r2SCAN run on MgAg2SnSSe3 (space group #8) finished: volume = 26 Å3/atom
PBEsol run on Fr2PdH6 (space group Fm-3m), at 3 GPa finished: volume = 17 Å3/atom
vdW-DF-cx run on Pt4Sn (space group I4/m) finished: volume = 16 Å3/atom
PBEsol run on Li2MnSnSe4 (space group #82), +3% biaxial strain in the (001) plane finished: volume = 25 Å3/atom
HSE06 run on Ca3GaO (space group #221) finished: volume = 22 Å3/atom
LDA run on Ta3Ga (space group Pm-3n) finished: volume = 16 Å3/atom
LDA run on NaRbTe (space group #216) finished: volume = 39 Å3/atom
r2SCAN run on Pb4PBiO (space group #107) finished: volume = 28 Å3/atom
LAK run on ceria (ceric oxide) finished: volume = 14 Å3/atom [expt.: volume = 13.20 Å³/atom (diffraction)]
PBE0+SOC run on HgIn2PbCl4 (space group #12) finished: volume = 32 Å3/atom
MEAM (force field) run on VPd (space group Pmma), +0.75% uniaxial strain along [100] finished: volume = 14 Å3/atom
HSE06 run on Pt3P2 (space group P-4m2) finished: volume = 15 Å3/atom
HSE06 run on TiNbMoCu (space group F-43m), -1% biaxial strain in the (001) plane finished: volume = 15 Å3/atom
PET-OMat-S (machine-learned potential) run on Li2O (dilithium oxide) (space group #225), +4.5% uniaxial strain along [111] finished: volume = 8 Å3/atom [expt.: unstrained Li2O (Fm-3m): volume = 8.22 Å³/atom (diffraction)]
r2SCAN run on Zr4Mo (space group #87) finished: volume = 22 Å3/atom
HSE06 run on antiperovskite Cr3PtN (remark: not the ground state; doubtful) finished: volume = 11 Å3/atom